Computed values

HSE06 hybrid DFT gives K2PbGeBr6 (space group R3, rhombohedral) a calculated E_gap of 2.88 eV.
DFT-LDA gives RbScC2O6 (space group R-3, rhombohedral) a calculated E_gap of 3.25 eV.
r²SCAN+SOC predicts that TaW2 (space group Cmcm, orthorhombic) has a calculated E_gap of 0.00 eV.
As measured, CsI (B2 (CsCl-type), Pm-3m) has a band gap of 6.3 eV. HSE06 hybrid DFT gives CsI (space group P63/mmc, hexagonal) a calculated E_gap of 4.81 eV.
DD-RSH-CAM+SOC gives Hf3TiO8 (space group C2/m, monoclinic) (in the Hf3ZrO8 lattice) a calculated E_gap of 5.32 eV.
HSE06 hybrid DFT predicts that TiNbPd4 (space group Cmmm, orthorhombic) has a calculated E_gap of 0.00 eV.
MVS predicts that ScAlN2 (space group R3m, rhombohedral) (-2% (11-20) biaxial strain) has a calculated E_gap of 3.55 eV.
HSE06 hybrid DFT gives Mg2Zn2OTe3 (space group Cm, monoclinic) a calculated E_gap of 0.72 eV.
r2SCAN meta-GGA predicts that HfMn2Pt9 (space group P-3m1, trigonal) has a calculated E_gap of 0.00 eV.
HSE06 hybrid DFT predicts that CaFe2S4 (space group I4/m, tetragonal) has a calculated E_gap of 2.58 eV.
Experimentally, SrAl4O7 (C2/c) has an optical gap of 5.11 eV (powder, doped with 15% Dy3+, combustion synthesis, UV absorption). r²SCAN+D3(BJ) predicts that SrAl4O7 (space group C2/c, monoclinic) (+2% (001) biaxial strain) has a calculated E_gap of 4.23 eV.
CAM-B3LYP predicts that Ba4SeTe3 (space group Cmmm) has a calculated E_gap of 5.06 eV.
In experiments on unstrained WP (B31, Pnma), the band gap is 0 eV (a metal, no gap). vdW-DF3-opt2 gives MnP-type WP (space group Pnma, orthorhombic) (+3% (001) biaxial strain) a calculated E_gap of 0.00 eV.
SCAN0 predicts that AgCuZnSiSe4 (space group I-4, tetragonal) has a calculated E_gap of 2.37 eV.
HSE06 hybrid DFT predicts that CaZrGeO5 (space group C2/c) (+0.8% biaxial strain in the (001) plane) has a calculated E_gap of 5.62 eV.
rVV10 predicts that LuSbI6 (space group C2) (-1% biaxial strain in the (001) plane) has a calculated E_gap of 2.16 eV.
AM05 predicts that Ti4WCo5 (space group P4/mmm, tetragonal) has a calculated E_gap of 0.00 eV.
HSE06 hybrid DFT predicts that VF3 (space group Pm-3m, cubic) (remark: doubtful: the run may have ended in a false, metastable or unconverged electronic or spin state) has a calculated E_gap of 0.00 eV.
HSE06 hybrid DFT predicts that SrZn2O3 (space group Immm, orthorhombic) (-1.5% (001) biaxial strain) has a calculated E_gap of 2.95 eV.
In the lab, ZrO2 (P21/c) at ambient pressure shows a band gap of 5.3 eV. WC predicts that monoclinic ZrO2 (space group P21/c) (at 10 GPa) has a calculated E_gap of 4.12 eV.
In experiments on BaTiO3 (P4mm), the band gap is 3.3 eV (n-type). r2SCAN meta-GGA predicts that rhombohedral BaTiO3 (-1.6% (11-20) biaxial strain) has a calculated E_gap of 2.63 eV.
revPBE0 predicts that NaYSeTe (space group R3m) has a calculated E_gap of 2.81 eV.
mBEEF predicts that TaCo2Al (space group Fm-3m, cubic) has a calculated E_gap of 0.00 eV.
HSE06 hybrid DFT predicts that VRuPtPd (space group Pmmm, orthorhombic) (in the TaRuPtPd lattice) has a calculated E_gap of 0.00 eV.
LAK gives wurtzite-derived Mg2SbN3 a calculated E_gap of 2.30 eV.
LDA (VWN) gives Rb2SiH6 (space group Fm-3m) a calculated E_gap of 1.69 eV.
r²SCAN+rVV10 gives InGa3AsBi3 (space group Amm2) (+1% biaxial strain in the (001) plane) a calculated E_gap of 0.00 eV.
HSE06 hybrid DFT gives Lu6CoRhNi4 (space group I4/mmm, tetragonal) a calculated E_gap of 0.00 eV.
HSE06 hybrid DFT gives FrLuTe2 (space group P63/mmc, hexagonal) a calculated E_gap of 2.04 eV.
r2SCAN meta-GGA gives Ni4In7Sn (space group P-43m) a calculated E_gap of 0.00 eV.
DFT (PBEsol) gives VMnAl2 (space group F-43m, cubic) a calculated E_gap of 0.28 eV.
HSE06 hybrid DFT predicts that Ca2ScIO6 (space group R3) has a calculated E_gap of 3.87 eV.